Simulation summary

DFT-LDA run on wurtzite InSb, +1.5% uniaxial deformation along [1-100] finished: energy relative to the unstrained cell = 1.342 meV/atom, uniaxial stress, positive in tension = 0.884 GPa
GGA-PBEsol run on La2ScAlO6 (P4/mmm), under 1.5 GPa finished: change in volume = -0.779 %
GFN1-xTB (tight binding) run on Al8As7Sb (Pmm2) finished: lowest optical phonon at the zone centre (negative if imaginary) = -29.05 cm⁻¹
GFN1-xTB (tight binding) run on body-centered cubic W finished: shear modulus (Hill average) = 143.4 GPa, Young's modulus (Hill average) = 368.5 GPa, elastic constant C11 = 431.6 GPa, elastic constant C12 = 212.1 GPa, elastic constant C44 = 171.6 GPa, Poisson's ratio (Hill average) = 0.285; vs observed: shear modulus = 153 GPa (bcc), Young's modulus = 411 GPa (bcc), C11 = 501 GPa (bcc, single crystal, 298 K), C12 = 198 GPa (bcc), C44 = 160.7 GPa (single crystal, 298 K), Poisson's ratio = 0.28 (polycrystal, 295 K)